Simulation summary

Q: What does r²SCAN give for rock-salt ytterbium monoxide?
A: The formation energy is -3.18 eV/atom.

Q: What does HSE give for monoclinic YSb5O14 [P21, No. 4]?
A: The computed Eg is 2.62 eV.

Task: estimate the r²SCAN result for hexagonal Sr3Ca2Pb3 [P63/mcm, No. 193].
Answer: density 5.43 g/cc, decomposition energy (negative if stable) 84 meV per atom, E_coh 2.92 eV/atom and density of states at the Fermi level 0.59 per eV per atom

Task: estimate the r2SCAN+rVV10 result for orthorhombic Hf5Sn7O24 [Pmmm, No. 47].
Answer: cell volume per atom 12.2 Å^3/atom

Task: estimate the HSE result for hexagonal Mn2Mo3O8 [P63mc, No. 186].
Answer: cell volume per atom 11.4 Å^3/atom
In experiments on Mn2Mo3O8 (P63mc), the volume is 11.48 Å³/atom (293 K, diffraction).

Q: What does HSEsol give for SrNb2O6 [Pbcn]?
A: The computed smallest direct gap is 5.41 eV, the density is 5.23 g/cc and the decomposition energy (negative if stable) is 18 meV per atom.
As measured, SrNb2O6 (P21/c) has a band gap of 4.18 eV (powder, UV-vis diffuse reflectance absorption edge). As measured, SrNb2O6 (monoclinic, P21/c) has a density of 5.11 g/cm³ (298 K).

Task: estimate the HSEsol result for triclinic CsTaSiS5 [P-1, No. 2].
Answer: cell volume per atom 26.0 Å^3/atom

Q: What does r2SCAN0 give for triclinic Sr15LaAcHf15O48 [P1, No. 1]?
A: The decomposition energy (negative if stable) is 19 meV per atom.

Task: estimate the r²SCAN result for monoclinic BaGe (barium monogermanide) [P21/c, No. 14].
Answer: formation energy -0.66 eV/atom

Q: What does HSE give for triclinic Mg2S2Cl3 [P-1, No. 2]?
A: The computed smallest direct gap is 3.31 eV.

Q: What does r²SCAN give for BaZnSi [P-6m2]?
A: The density is 4.78 g/cc, the decomposition energy (negative if stable) is -28 meV per atom, the E_coh is 3.19 eV/atom and the density of states at the Fermi level is 0.26 per eV per atom.

Task: estimate the r2SCAN+U result for monoclinic SrW2O6 [C2/m, No. 12].
Answer: formation energy -2.47 eV/atom

Q: What does r²SCAN give for rhombohedral V6O7 [R-3, No. 148]?
A: The cell volume per atom is 10.0 Å^3/atom.

Task: estimate the GGA-PBEsol result for a (10-12)-oriented trigonal Ta7WSi16 surface [P3121, No. 152].
Answer: surface energy σ 2.43 J/m²

Q: What does r²SCAN give for monoclinic Be2GaGeSiN5 [P21, No. 4]?
A: The computed smallest direct gap is 4.46 eV.

Q: What does r2SCAN+rVV10 give for tetragonal Li8Zn4GaGe2VS16 [I-4, No. 82]?
A: The magnetic moment is 0.00 μ_B/atom.

Q: What does r²SCAN give for monoclinic LiCaAlP2 [P2/m, No. 10]?
A: The modulus of rigidity is 49 GPa and the E-modulus is 117 GPa.

Task: estimate the r2SCAN+rVV10 result for a (01-11)-oriented trigonal SrMg2As2 surface [P-3m1, No. 164].
Answer: surface energy σ 0.67 J/m²

Q: What does r2SCAN+rVV10 give for triclinic CsLi17VSb5S24 [P1, No. 1]?
A: The density is 2.58 g/cc, the decomposition energy (negative if stable) is 37 meV per atom and the E_coh is 3.53 eV/atom.

Task: estimate the r²SCAN result for trigonal NaTa6Ga2C5 [P3m1, No. 156].
Answer: cell volume per atom 13.6 Å^3/atom

Task: estimate the r²SCAN result for trigonal Mn2Cr5SbO12 [P-3m1, No. 164].
Answer: density 5.24 g/cc, decomposition energy (negative if stable) 35 meV per atom and E_coh 5.22 eV/atom

Task: estimate the GGA-PBEsol result for hexagonal TiV2ZnC2 [P63/mmc, No. 194] (compare: mixture).
Answer: volume calculated with the PBEsol functional 11.16 Å^3/atom and PBEsol formation enthalpy ΔHf at 0 K -0.582 eV/atom

Task: estimate the r2SCANh result for triclinic NaY11Zr3TcO24 [P1, No. 1].
Answer: cell volume per atom 14.5 Å^3/atom

Q: What does r²SCAN give for monoclinic Ag2Hg2SiSe3S2 [C2, No. 5]?
A: The magnetic moment is 0.00 μ_B/atom.

Task: estimate the r²SCAN result for tetragonal Ag5Fe4Ga3Se12 [I-4, No. 82].
Answer: modulus of rigidity 16 GPa and E-modulus 45 GPa

Q: What does the study of adsorption in HSE06+D4 (starting from r2SCAN+rVV10's structures) give for a (102)-oriented tetragonal AgZn2GaTe4 surface [I-42m, No. 121]?
A: The O adsorption energy (HSE06+D4) is 1.75 eV, the S adsorption energy (HSE06+D4) is 0.42 eV and the difference in adsorption energies ΔE_ads(O) − ΔE_ads(S) from D4-corrected HSE06 is 1.33 eV.

Q: What does r2SCAN+rVV10 give for CuInGeS4 [I-4]?
A: The modulus of rigidity is 27 GPa and the E-modulus is 68 GPa.

Task: estimate the r²SCAN result for γ-yttrium disilicate.
Answer: cell volume per atom 12.9 Å^3/atom
As measured, Y2Si2O7 (C2/m) has a volume of 12.91 Å³/atom (100 K, diffraction).

Task: estimate the r2SCAN+rVV10 result for rhombohedral GeSe [R3m] (no spin).
Answer: computed Eg 0.48 eV
In experiments on GeSe (orthorhombic, Pnma), the band gap is 1.14 eV (single crystal).

Task: estimate the r2SCAN+rVV10 result for a (100)-oriented orthorhombic Li2ZnSe2 surface [Pmn21, No. 31].
Answer: surface energy σ 0.55 J/m²

Task: estimate the r2SCAN+rVV10 result for the (12-30) surface of KW3Te3 [P63/m].
Answer: surface energy σ 0.33 J/m²

Task: estimate the r²SCAN result for Gd2Zr2O7 [Ama2].
Answer: computed Eg 4.08 eV